HfZrSn2O8 (Pmm2)
functional: PBEsol
mean electronic relative permittivity: 3.087
long-wavelength refractive index (mean over directions): 1.757

spinel-type Fe2AlO4, Pb-for-Al substitution (Pb_Al), 1 in every 4 substituted
functional: PBEsol
spin polarisation near the Fermi level: -54.74 %
net spin moment of the cell: 35.09 μB
largest spin moment on one atom: 3.784 μB

CdZn3S4 (P3m1), neutral Cd antisite on the S site (Cd_S) (site 1 of 4), 32-atom supercell
functional: PBE
mean outward shift of the defect site's first shell of neighbours: 0.221 Å
largest shift of a host atom: 0.410 Å

Ni3RhCu2Al2 (Fmm2)
functional: PET-OMat-S (machine-learned potential)
volume: 12.2 Å³ per atom

tetragonal tungsten disilicide(101), 14.8 Å slab
functional: PBE
remark: doubtful: it includes the strain energy of another functional's geometry
surface energy: 2.17 J/m²

2H-WTe2 (P63/mmc), sheet, 2 layers
functional: rev-vdW-DF2
cleavage energy: 0.38 J/m²

IrTe2 (iridium ditelluride) (C2/m)
functional: PBE
volume: 24.7 Å³ per atom
experimental value: IrTe2 (C2): volume = 23.77 Å³/atom (100 K, diffraction)

LaBiO2I2 (P4mm)
functional: PBE+D3(BJ)
lattice constant a: 4.078 Å
lattice constant c: 9.049 Å
density: 6.993 g/cm³
mean distance to the nearest neighbour: 2.720 Å
mean spacing of the layers: 9.049 Å